Computed values

RPBE predicts that Nb2AlC MAX phase (P63/mmc) has an incompressibility of 167 GPa. As measured, it has a bulk modulus of 209 GPa (MAX phase). revPBE, Reuss's bound, as under hydrostatic pressure gives K2Ca(CO3)2 (R-3m) an incompressibility of 23 GPa. Measurements on it find a bulk modulus of 46.9 GPa (single crystal, 295 K, single-crystal and powder synchrotron XRD in a diamond anvil cell). BLYP, Reuss's bound, as under hydrostatic pressure gives monoclinic cerium phosphate an incompressibility of 94 GPa. Experimentally, it has a bulk modulus of 121 GPa (polycrystal). optB86b-vdW gives C14 TiCr2 (P6_3/mmc) an incompressibility of 208 GPa. Measurements on it find a bulk modulus of 159 GPa (C14). PBEsol, Reuss's bound at 300 K, on the crystal relaxed again in that predicts that monoclinic zinc tungstate has an incompressibility of 143 GPa. Experiment gives it a bulk modulus of 145 GPa (wolframite, powder, high-pressure x-ray diffraction). AFQMC, under hydrostatic pressure gives wurtzite aluminum nitride (P6_3mc) (at the r2SCAN geometry) (remark: in a supercell of 12 atoms, carried to the infinite crystal by the RPA) an incompressibility of 206 GPa. When it is measured, the bulk modulus is 220 GPa (wurtzite). rev-vdW-DF2 gives LaB6 (lanthanum hexaboride) (Pm-3m) an incompressibility of 177 GPa. Experimentally, it has a bulk modulus of 163.2 GPa (single crystal, 300 K, from measured elastic constants, sound velocity). optB88-vdW predicts that gamma'-molybdenum monocarbide (P6_3/mmc) has an incompressibility of 331 GPa. r2SCAN+D3, Reuss's bound, as under hydrostatic pressure gives otavite (cadmium carbonate) (R-3c) an incompressibility of 103 GPa. In the lab, it shows a bulk modulus of 98 GPa (powder, 295 K, X-ray P-V data to 7.3 GPa). SCAN gives Nb4AlC3 (P63/mmc) an incompressibility of 226 GPa. r2SCAN, Reuss's bound at 300 K gives rock-salt CaO (Fm-3m) an incompressibility of 111 GPa. In the lab, it shows a bulk modulus of 114 GPa (rocksalt, adiabatic). vdW-DF2, Reuss's bound, as under hydrostatic pressure gives Li2B4O7 (I41cd) an incompressibility of 38 GPa. PBE0, Reuss's bound, as under hydrostatic pressure gives zircon-type lutetium phosphate (I4_1/amd) an incompressibility of 149 GPa. When it is measured, the bulk modulus is 169.3 GPa (Hill average of elastic constants measured by Brillouin scattering). vdW-DF2 predicts that ZnSO4·7H2O (P212121) has an incompressibility of 26 GPa. PBEsol, under hydrostatic pressure predicts that orthorhombic lanthanum gallate (Pnma) has an incompressibility of 171 GPa. Experimentally, it has a bulk modulus of 165 GPa (second-order Birch-Murnaghan fit to published V-P data). DFT-LDA gives ThO2 (Fm-3m) an incompressibility of 215 GPa. In experiments on it, the bulk modulus is 195.3 GPa.